PBEsol predicts that Zr2WAl2 [P4/mbm] has a V/N of 18.1 Å3/atom.

PET-OMat-S (machine-learned potential) predicts that WO₃ [P6/mmm, No. 191] has a V/N of 11.1 Å3/atom. Experiment gives WO3 (P21/c) a volume of 13.24 Å³/atom (diffraction).

LDA predicts that Ba3Si2Ge2 [Immm] has a V/N of 27.5 Å3/atom.

PET-OMAD-S (machine-learned potential) predicts that Ag₂NiAu [P4/mmm, No. 123] has a V/N of 15.1 Å3/atom.

r2SCAN predicts that Bi2AlS4I [C2/m] (+1% biaxial strain in the (001) plane) has a V/N of 26.8 Å3/atom.

r2SCAN predicts that CrAu₂Ni [I4̄m2, No. 119] has a V/N of 15.0 Å3/atom.

r2SCAN-L predicts that B2 NiTi [Pm-3m] has a V/N of 13.5 Å3/atom. In experiments on NiTi (P21/m), the volume is 13.73 Å³/atom (diffraction).

LDA gives InNiSb [F4̄3m, No. 216] a V/N of 19.4 Å3/atom.

PBEsol predicts that Li8Zn [I4/mmm] has a V/N of 18.0 Å3/atom.

MACE-MPA-0 (machine-learned potential) gives AgZn2GaS4 [Aem2] a V/N of 21.3 Å3/atom.

r2SCAN gives NbMoCu₂Al₄ [C2, No. 5] a V/N of 14.6 Å3/atom.

r2SCAN gives Zr₃Ga₃Al₂ [Pmmm, No. 47] (-0.75% (100) biaxial strain) a V/N of 18.0 Å3/atom.

HSE06 predicts that Sr₂S₃ [P1̄, No. 2] has a V/N of 26.1 Å3/atom.

GFN1-xTB (tight binding) gives SiGe [P-6m2] a V/N of 23.2 Å3/atom.

PBEsol gives ordered In₀.₈Al₀.₂Sb [R3̄m, No. 166] a V/N of 26.6 Å3/atom.

PBEsol predicts that FeIr₈ [I4/mmm, No. 139] (+2% (001) biaxial strain) has a V/N of 14.1 Å3/atom.